Simulation summary

At the rev-vdW-DF2 level, hexagonal PtTiSc [P-62m] shows a density of states N(E) averaged over approximately EF ± 0.4 eV of 0.957 states/eV per atom.
At the BEEF-vdW level, a neutral magnesium vacancy (V_Mg) in orthorhombic TiScMgS4 [Imma] (cell size N_atoms = 28) shows a density of states N(E) averaged over approximately EF ± 0.4 eV of 0.240 states/eV per atom, a spin polarization near EF of 63.24 %, a total magnetization of the cell of 1.999 Bohr magnetons and a maximum spin magnetic moment on a single atom of 0.455 Bohr magnetons.
According to GGA-PBEsol, a gallium atom occupying a tin lattice site (Ga_Sn) (next to 4 Sn) in tetragonal ordered Si0.5Sn0.5 [I-4m2] (1 in every 25 substituted) has a density of states N(E) averaged over approximately EF ± 0.4 eV of 0.132 states/eV per atom.
According to GGA-PBEsol, orthorhombic Ni5Cu3Ru [Imm2] has a density of states N(E) averaged over approximately EF ± 0.4 eV of 1.276 states/eV per atom, a spin polarization near EF of -22.61 %, a shear modulus (VRH average) of 85.30 GPa, a Hill Young's modulus EH of 225.8 GPa, a highest Γ-point phonon frequency of the simulation cell of 266.1 cm^-1 and a maximum spin magnetic moment on a single atom of 1.069 Bohr magnetons.
According to r²SCAN, a tin atom occupying a titanium lattice site (Sn_Ti) in tetragonal Au2Ti [I4/mmm] (11.1% Sn substitution) has a density of states N(E) averaged over approximately EF ± 0.4 eV of 0.528 states/eV per atom, a spin polarization near EF of 38.63 %, a total magnetization of the cell of 4.593 Bohr magnetons and a maximum spin magnetic moment on a single atom of 0.560 Bohr magnetons.
At the LDA level, a hafnium atom occupying a titanium lattice site (Hf_Ti) in trigonal AlNbTiC [P-3m1] (25% Hf substitution) shows a density of states N(E) averaged over approximately EF ± 0.4 eV of 0.359 states/eV per atom.
According to GGA-PBEsol, a zinc atom occupying an iridium lattice site (Zn_Ir) (site 2 of 3) in tetragonal PtCo4Ir3 [P4mm] (16.7% Zn substitution) has a density of states N(E) averaged over approximately EF ± 0.4 eV of 1.243 states/eV per atom, a spin polarization near EF of -24.98 %, a total magnetization of the cell of 11.82 Bohr magnetons and a maximum spin magnetic moment on a single atom of 1.746 Bohr magnetons.
At the r2SCAN+SOC level, tetragonal Ta2TiSi2 [P4/mbm] shows a density of states N(E) averaged over approximately EF ± 0.4 eV of 0.313 states/eV per atom.
According to GGA-PBEsol, rhombohedral VNb4TaN6 [R3] has a density of states N(E) averaged over approximately EF ± 0.4 eV of 0.243 states/eV per atom.
According to HSE, a hafnium atom occupying a zirconium lattice site (Hf_Zr) (8-fold site) in hexagonal Zr5Ge3N [P6_3/mcm] (3.33% Hf substitution) has a density of states N(E) averaged over approximately EF ± 0.4 eV of 0.333 states/eV per atom.
According to GGA-PBEsol, monoclinic Ni2CoFe5 [P2/m] (far configuration) has a density of states N(E) averaged over approximately EF ± 0.4 eV of 0.996 states/eV per atom, a spin polarization near EF of -40.58 %, a total magnetization of the cell of 31.5 Bohr magnetons, a maximum spin magnetic moment on a single atom of 2.592 Bohr magnetons and a defect pairing energy (negative when pairing is favourable) of 0.002 eV.
At the GGA-PBEsol level, an arsenic atom occupying an antimony lattice site (As_Sb) in tetragonal Pd6ScSb [P4/mmm] (1 in every 4 substituted) shows a density of states N(E) averaged over approximately EF ± 0.4 eV of 0.458 states/eV per atom.
In experiments on Cu4Ti3 (I4/mmm), the ordered moment is 0.17 μB (single crystal, for Ti, 5 K, single-crystal neutron diffraction). According to optPBE-vdW, tetragonal Cu4Ti3 [I4/mmm] has a density of states N(E) averaged over approximately EF ± 0.4 eV of 0.587 states/eV per atom, a spin polarization near EF of 2.28 % and a maximum spin magnetic moment on a single atom of 0.297 Bohr magnetons.
At the OFR2 level, orthorhombic Mo3TaW5 [Imm2] shows a density of states N(E) averaged over approximately EF ± 0.4 eV of 0.458 states/eV per atom.
At the TM level, a neutral P vacancy (next to 1 P and 4 Re) in Re3P4 [P-1] (35-atom cell) shows a density of states N(E) averaged over approximately EF ± 0.4 eV of 0.429 states/eV per atom.
According to GGA-PBEsol, orthorhombic AlSb [Cmcm] has a density of states N(E) averaged over approximately EF ± 0.4 eV of 0.309 states/eV per atom.